{"compound": "ordered Zn0.75Hg0.25S0.75Se0.25", "space_group": "#38", "method": "PBEsol", "transverse speed of sound in a polycrystal [km/s]": 2.194, "elastic Debye temperature [K]": 263.8}
{"compound": "Rb2ZnCl4", "space_group": "#139", "method": "rSCAN", "remark": "doubtful: it includes the strain energy of another functional's geometry", "energy of formation [eV/atom]": -1.9}
{"compound": "InZn", "space_group": "#59", "method": "optB86b-vdW", "volume [Å³/atom]": 21}
{"compound": "GaAs", "space_group": "#136", "system": "(001)-plane biaxial strain: +3.6%", "method": "LDA", "remark": "without LO-TO splitting", "top optical phonon [cm-1]": 270, "experimental value": "unstrained GaAs (F-43m): highest zone-centre phonon = 268.2 cm⁻¹ (far-infrared ellipsometry)"}
{"compound": "NaH3N3C3O3Cl", "space_group": "#160", "system": "(0001)-plane biaxial strain: -1.5%", "method": "r2SCAN+D4", "remark": "without LO-TO splitting", "top optical phonon [cm-1]": 3283}
{"compound": "wurtsalt ZnZrN2", "space_group": "P3m1", "method": "PET-MAD-S 1.6+D3(BJ) (machine-learned potential)", "volume [Å³/atom]": 12}
{"compound": "AgHg2GaTe4", "space_group": "I-42m", "system": "-2.4% biaxial strain in the (001) plane", "method": "PET-OMAD-S+D3(BJ) (machine-learned potential)", "volume [Å³/atom]": 31}
{"compound": "CsSnSb", "space_group": "#160", "method": "PET-OMat-S+D3(BJ) (machine-learned potential)", "energy of formation [eV/atom]": -0.3}
{"compound": "ScWO4", "space_group": "#65", "method": "MACE-MPA-0 (machine-learned potential)", "remark": "doubtful: it relaxed to a cell whose proportions differ from the given one's by over 8%; without LO-TO splitting", "top optical phonon [cm-1]": 731}
{"compound": "Ta3Ir5", "space_group": "#38", "system": "under an applied pressure of 3 GPa", "method": "r2SCAN", "lowest optical phonon at the zone centre (negative if imaginary) [cm⁻¹]": 83.28}
{"compound": "ordered In0.4Al0.6As0.8Sb0.2", "space_group": "#8", "system": "with the lattice vectors of In2Al3P4Sb", "method": "HSE06", "calculated band gap [eV]": 1.7}
{"compound": "ordered In0.25Ga0.75P0.5Sb0.5", "space_group": "#115", "method": "PET-MAD-S 1.6 (machine-learned potential)", "energy of formation [eV/atom]": -0.3}
{"compound": "γ-Si3N4", "system": "uniaxial ε_[111] = +4.5%, ε⊥ = 0", "method": "r2SCAN", "mean distance to the nearest neighbour [Å]": 1.828, "shortest distance from N to its first shell of neighbours [Å]": 1.785, "longest distance from N to its first shell of neighbours [Å]": 1.908}
{"compound": "MgZn5CdO7", "space_group": "Cm", "method": "r2SCAN", "energy of formation [eV/atom]": -1.7}
{"compound": "YAuSi", "space_group": "#187", "method": "AM05", "calculated band gap [eV]": 0.0}
{"compound": "Zr3RuCd2", "space_group": "#123", "system": "with the lattice vectors of Ti3RuCd2", "method": "LDA", "density of states within about 0.2 eV of the Fermi level [states/eV per atom]": 0.740}